When unstrained Ti2Co (Fd-3m) is measured, the volume is 12.70 Å³/atom (diffraction). When Ti2Co (I4/mmm, tetragonal) (+2.4% strain applied along the [110] axis) is calculated with r²SCAN, the volume is 14.6 Å³ per atom.
Experiment gives unstrained MgGeO3 (R-3) a volume of 9.67 Å³/atom (diffraction). We ran rigid-ion Morse (force field) on ilmenite-type MgGeO3 (R-3) (+0.5% uniaxial strain along [0001]) and found that its volume is 10.0 Å³ per atom.
As measured, unstrained VPd3 (I4/mmm) has a volume of 14.34 Å³/atom (diffraction). When VPd3 (Fmmm, orthorhombic) (-1% biaxial strain parallel to (001)) is calculated with PET-OMat-S (machine-learned potential), the volume is 14.5 Å³ per atom.
When TaMoRh8 (Cmmm, orthorhombic) (+1% biaxial strain parallel to (001)) is calculated with PBEsol, the volume is 14.2 Å³ per atom.
When Ir4CuAuZn6 (C2/m) (Immm order) is calculated with PBEsol, the volume is 13.5 Å³ per atom.
We ran r²SCAN on CsTlIn2ICl3 (P1) (P1 order with 45% unlike pairs) and found that its volume is 36.8 Å³ per atom.
We ran r²SCAN+rVV10 on Nb3Mo3SiGe (R3, rhombohedral) and found that its volume is 15.6 Å³ per atom.
Experimentally, Pt2Sn3 (P63/mmc) has a volume of 21.08 Å³/atom (diffraction). When Pt2Sn3 (P21/m, monoclinic) is calculated with PBEsol, the volume is 22.3 Å³ per atom.
When GeIrF6 (P3) is calculated with PBEsol, the volume is 13.1 Å³ per atom.
When Cd2Pb2SSe3 (P3m1, trigonal) is calculated with vdW-DF-C09, the volume is 32.1 Å³ per atom.
In experiments on unstrained TiO2 (Pbca), the volume is 10.72 Å³/atom (diffraction). When brookite titanium(IV) oxide (+0.75% strain applied along the [100] axis) is calculated with rigid-ion Morse (force field), the volume is 10.8 Å³ per atom.
Experimentally, Ca3Cu2Zn2P4 (P-3m1) has a volume of 18.71 Å³/atom (diffraction). When Ca3Cu2Zn2P4 (P-3m1, trigonal) is calculated with r²SCAN, the volume is 18.7 Å³ per atom.